- Ga2Rh2Sr (Fddd): PET-OMat-S (machine-learned potential) volume per atom 21 Å3/atom
- ordered SrZn0.5Hg0.5O2 (P2/m): DFT-PBEsol volume per atom 19 Å3/atom
- SnCuPtSc (F-43m): DFT-PBEsol volume per atom 17 Å3/atom
- Sc2Te (I4/mmm): DFT-HSE06 volume per atom 22 Å3/atom
- La2BaO2 (I4/mmm): MACE-MPA-0 (machine-learned potential) volume per atom 34 Å3/atom
- PoGa2Se4 (I4/m): DFT-HSE06 volume per atom 28 Å3/atom
- Ag4Cd6Sr (P-6m2): DFT-HSE06 volume per atom 23 Å3/atom
- Sr3Tl6As4P2 (P-1): DFT-r2SCAN volume per atom 29 Å3/atom
- HgCd2O3 (R-3m): DFT-HSE06 volume per atom 15 Å3/atom
- V4WRu (Cmmm): DFT-r2SCAN volume per atom 14 Å3/atom
- FeTaZr2 (P4mm): DFT-r2SCAN volume per atom 19 Å3/atom
- Zr6RuInSi (P-6): BLYP volume per atom 22 Å3/atom
- SnLiBr3 (P2_1/m): DFT-HSE06 volume per atom 33 Å3/atom
- TiCoP (Pnma): DFT-r2SCAN volume per atom 12 Å3/atom
- ScBiO4 (Cmmm): DFT-r2SCAN volume per atom 13 Å3/atom
- AlW2Ta (Immm): DFT-PBEsol volume per atom 16 Å3/atom
- MnCuRbTe2 (F222): DFT-PBEsol volume per atom 28 Å3/atom
- Hf4Rh3Zn (I4/mmm): SevenNet-l3i5 (machine-learned potential) volume per atom 18 Å3/atom
- V3HfC4 (R-3m): DFT-r2SCAN volume per atom 10 Å3/atom
- SrBa2S3 (P-3m1): AM05 volume per atom 31 Å3/atom
- GaIn3SbP2As (Cm): DFT-PBEsol volume per atom 27 Å3/atom
- MnMo2V6 (C2/m): r2SCAN+rVV10 volume per atom 13 Å3/atom
- Ga3Ba (P6_3/mmc): PET-OMat-S (machine-learned potential) volume per atom 27 Å3/atom
- MoLaN2 (P4/mmm): SOGGA volume per atom 14 Å3/atom
- Ta3W2Mo2 (Fmmm): DFT-r2SCAN volume per atom 17 Å3/atom
- Mo2WTaP4 (P3m1): DFT-PBEsol volume per atom 14 Å3/atom
- ordered Mg0.5Cd0.5S0.5Te0.5 (Pmc2_1): DFT-HSE06 volume per atom 29 Å3/atom
- AlSI (Pmn2_1): PET-OMat-S+D3(BJ) (machine-learned potential) volume per atom 29 Å3/atom
- NiAs-type SnPt: DFT-r2SCAN volume per atom 20 Å3/atom; vs expt.: volume = 19.81 Å³/atom (diffraction)
- NiAuBaF6 (C2): DFT-r2SCAN volume per atom 17 Å3/atom
- CrPd6Ru2 (Immm): MACE-MPA-0 (machine-learned potential) volume per atom 15 Å3/atom
- Ag4PdNi3Mg (Imm2): EAM (force field) volume per atom 16 Å3/atom